Simulation summary

## zircon-type terbium vanadate
SCAN results
B_0: 148 GPa
experimental value: bulk modulus = 122 GPa (zircon, powder, 300 K, high-pressure synchrotron XRD)

## Ba3 Cl1 In1 S4 (I4/mcm), on the r2SCAN+rVV10 structure
evGW0 results
calculated band-gap energy: 4.73 eV

## rock-salt EuSe (Fm-3m)
HSE06+D3 results
highest zone-center phonon frequency with LO-TO splitting: 185 cm-1
wavenumber of the LO mode at the zone centre: 185 cm-1
experimental value: zone-centre LO phonon = 182 cm⁻¹ (cubic, 300 K, IR measurement)

## Fe2MnGa (Fm-3m)
r2SCAN+D4 results
average volume per atom: 12.6 Å³ per atom

## ferruccite (NaBF4) (Cmcm)
hybrid DFT (HSE06) results
calculated band-gap energy: 10.23 eV

## CuAs2O4 (P42/mbc)
r2SCAN0 results
B_0: 39 GPa

## palladium cobaltate delafossite
AM05 results
B_0: 228 GPa
experimental value: bulk modulus = 224 GPa (3-layer polytype, powder, high-pressure XRD to 10 GPa)

## cyclohexasulfur (sulphur)
r2SCAN0 results
lattice parameter a: 10.963 Å
unit-cell edge length c: 4.461 Å
experimental value: a = 10.818, c = 4.28 Å

## tetragonal strontium molybdate
PBEsol, harmonic, on the crystal relaxed again in that results
highest zone-center phonon frequency with LO-TO splitting: 903 cm-1

## zinc-blende InSb (F-43m)
PET-OMat (a learned potential that was trained on PBE), at its own relaxed structure and not DFT's results
average volume per atom: 36.5 Å³ per atom
experimental value: volume = 34.12 Å³/atom (diffraction)

## δ-aluminium oxyhydroxide (Pmn2_1)
rVV10 results
formation enthalpy: -2.41 eV/atom
experimental value: AlO(OH) (boehmite, Cmcm): formation enthalpy = -1000 kJ/mol (298 K)

## cubic pyrochlore Cd2Re2O7
RPBE results
formation enthalpy: -1.21 eV/atom